Calculated properties

At the DFT-LDA level, Nb5CoZn4 (space group P4/mmm) shows an atomic volume of 14.8 Å^3/atom.

According to HISS, AgCu2Sn4 (space group C2/m) has an atomic volume of 21.1 Å^3/atom.

At the PET-MAD-S 1.6 (machine-learned potential) level, Ag3AsO4 (space group P-43n) shows an atomic volume of 14.5 Å^3/atom. Experimentally, Ag3AsO4 (P-43n) has a volume of 14.31 Å³/atom (diffraction).

At the Tersoff (force field) level, β-beryllia (+1% biaxial strain in the (001) plane) shows an atomic volume of 8.1 Å^3/atom. As measured, unstrained BeO (P42/mnm) has a volume of 6.97 Å³/atom (diffraction).

At the r2SCAN meta-GGA level, hexagonal close-packed ruthenium metal shows an atomic volume of 13.5 Å^3/atom. Experimentally, it has a volume of 13.57 Å³/atom (diffraction).

At the SOGGA level, Ti4IrNi3 (space group R-3m) (+0.8% biaxial strain in the (0001) plane) shows an atomic volume of 13.5 Å^3/atom.

At the PET-OMat-S (machine-learned potential) level, CoAg3Au2Sn8 (space group Pm) shows an atomic volume of 23.6 Å^3/atom.

At the PET-MAD-S 1.6 (machine-learned potential) level, Ta6AgAu (space group Pm-3) shows an atomic volume of 17.8 Å^3/atom.

At the optPBE-vdW level, MnGa2 (space group P4/mmm) shows an atomic volume of 16.2 Å^3/atom.

According to HSE06 hybrid DFT, Zr6GaP2 (space group P-62m) has an atomic volume of 19.2 Å^3/atom.

According to r2SCAN meta-GGA, MnFe6Ge (space group P-6m2) (+3.6% uniaxial strain along [11-20]) has an atomic volume of 12.2 Å^3/atom.

At the DFT (PBEsol) level, Hf3Nb2C3N2 (space group I4/mmm) shows an atomic volume of 11.4 Å^3/atom.

At the DFT-LDA level, WCoSi (space group F-43m) shows an atomic volume of 13.6 Å^3/atom.

According to HSE06 hybrid DFT, AsAl3N3Sb (space group Cm) has an atomic volume of 19.2 Å^3/atom.

According to DFT (PBEsol), chalcopyrite AGS (space group I-42d) (+3% uniaxial strain along [100]) has an atomic volume of 21.0 Å^3/atom. Measurements on unstrained AgGaS2 (I-42d) find a volume of 21.15 Å³/atom (diffraction).

According to MACE-MPA-0 (machine-learned potential), Y5HfN6 (space group C2/m) has an atomic volume of 14.1 Å^3/atom.

At the PET-MAD-S 1.6+D3(BJ) (machine-learned potential) level, PAt3 (space group R-3) (+0.75% biaxial strain in the (0001) plane) (remark: doubtful: it relaxed to a cell whose proportions differ from the given one's by over 8%) shows an atomic volume of 42.8 Å^3/atom.

According to DFT (PBEsol), BeZnSi2P4 (space group Fmm2) has an atomic volume of 17.5 Å^3/atom.

At the r2SCAN meta-GGA level, YTiAu6 (space group P1) (P1 order with 50% unlike pairs) shows an atomic volume of 18.4 Å^3/atom.

At the EAM (force field) level, Pd5Ag4 (space group I4/m) shows an atomic volume of 15.8 Å^3/atom.

According to r2SCAN+SOC, ScAuTe2 (space group R-3m) has an atomic volume of 26.3 Å^3/atom.

According to HSE06 hybrid DFT, ZnSe (zinc(II) selenide) (space group P42/mnm) (-1.5% biaxial strain in the (100) plane) has an atomic volume of 24.1 Å^3/atom. As measured, unstrained ZnSe (F-43m) has a volume of 22.76 Å³/atom (diffraction).

At the PET-MAD-S 1.6 (machine-learned potential) level, γ-trititanium pentoxide (space group C2/c) (-1.2% uniaxial strain along [100]) shows an atomic volume of 10.5 Å^3/atom. Measurements on unstrained Ti3O5 (C2/c) find a volume of 10.68 Å³/atom (300 K, diffraction).

At the DFT (PBEsol) level, inverse Heusler Ti2FeGa shows an atomic volume of 13.5 Å^3/atom.

At the DFT-LDA level, ZrCoGe (space group P63/mmc) shows an atomic volume of 14.8 Å^3/atom.

At the DFT (PBEsol) level, Ba2SrCaS4 (space group P2/m) shows an atomic volume of 28.0 Å^3/atom.

According to PET-OMat-S (machine-learned potential), Mg6MnAs2 (space group P-62m) (+1.5% uniaxial strain along [0001]) has an atomic volume of 19.8 Å^3/atom.

At the r2SCAN meta-GGA level, InB3N4 (space group Amm2) (-0.75% biaxial strain in the (010) plane) shows an atomic volume of 9.7 Å^3/atom.

At the r2SCAN+rVV10 level, Sn2ZnO2Cl2 (space group C2/m) shows an atomic volume of 19.3 Å^3/atom.

According to HSE06+D3, SiCl2F3At (space group Cmce) (at 0.5 GPa) (remark: doubtful: the cell isn't fully relaxed) has an atomic volume of 23.3 Å^3/atom.

At the SevenNet-l3i5 (machine-learned potential) level, LiRu3C (space group Pm-3m) shows an atomic volume of 12.8 Å^3/atom.

At the SevenNet-0 (machine-learned potential) level, CoRu7 (space group Fm-3m) shows an atomic volume of 13.7 Å^3/atom.